First-principles data

Ag5BiTe6 (C2/m, no. 12); r²SCAN+rVV10; computed band gap including spin-orbit coupling 0.00 eV
Sc4RhPt2Ag (R-3m, no. 166); DFT-r2SCAN; computed band gap including spin-orbit coupling 0.00 eV
HoSnGe (Cmcm, no. 63); DFT-r2SCAN (remark: 4f levels left out); computed band gap including spin-orbit coupling 0.00 eV
Ra3Nb2S7 (I4/mmm, no. 139); DFT-HSE06; computed band gap including spin-orbit coupling 0.00 eV
Rb2AgHgF6 (Fm-3m); DFT-r2SCAN; computed band gap including spin-orbit coupling 0.00 eV
Mn2Ni3Ir3 (Pmmm, no. 47); DFT-r2SCAN; computed band gap including spin-orbit coupling 0.00 eV
La2Ir3ZnGe4 (P-4m2); DFT-r2SCAN; computed band gap including spin-orbit coupling 0.00 eV
Fe4Rh5Pt (P4/mmm, no. 123); DFT-r2SCAN; computed band gap including spin-orbit coupling 0.00 eV
GdTa3O9 (P-1); DFT-HSE06; computed band gap including spin-orbit coupling 4.28 eV
Hg·NH3 (Aem2, no. 39); r²SCAN+rVV10; computed band gap including spin-orbit coupling 0.00 eV
ZrIrSi (P-62m, no. 189); DFT-r2SCAN; computed band gap including spin-orbit coupling 0.00 eV; vs experimental value: ZrIrSi (Pnma): band gap = 0 eV (a metal, no gap)
HfPd9Ag2 (P4/mmm, no. 123); DFT-r2SCAN; computed band gap including spin-orbit coupling 0.00 eV